Benchmark for vacancy-ordered double perovskite Cs2ZrCl6

Volume. Calculations give 30.46 Å³/atom with r2SCAN+rVV10, 30.83 Å³/atom with DFT-PBEsol, 31.35 Å³/atom with HSEsol, 33.69 Å³/atom with hybrid DFT (HSE06), 34.64 Å³/atom with SevenNet-l3i5 (machine-learned potential), 28.22 Å³/atom with PET-OMAD-S+D3(BJ) (machine-learned potential), 32.11 Å³/atom with PET-MAD-S 1.6 (machine-learned potential), 31.23 Å³/atom with LAK, 30.28 Å³/atom with HSE06+D3, 34.66 Å³/atom with PET-OMat-S (machine-learned potential), 32.03 Å³/atom with DFT (r2SCAN), 33.54 Å³/atom with revTPSS and 34.68 Å³/atom with DFT-PBE. In the lab it is 31.50 Å³/atom (diffraction).

Lattice constant a. Calculations give 10.48 Å with DFT (r2SCAN), 10.41 Å with DFT-PBEsol, 10.77 Å with DFT-PBE and 10.66 Å with hybrid DFT (HSE06). Experiment gives 10.41 Å (J1_1 (K2PtCl6 type)), 10.306 Å (12 K, powder X-ray diffraction) and 10.407 Å (cubic).

Formation energy. Calculations give -2.063 eV/atom with DFT-PBE, -2.303 eV/atom with HSE06+D3, -2.201 eV/atom with HSEsol, -2.092 eV/atom with DFT-PBEsol, -2.21 eV/atom with PET-OMat-S (machine-learned potential), -2.402 eV/atom with r2SCAN+rVV10 and -2.33 eV/atom with DFT (r2SCAN). Experiment gives -1992 kJ/mol, or -2.294 eV/atom (formation enthalpy, 298 K).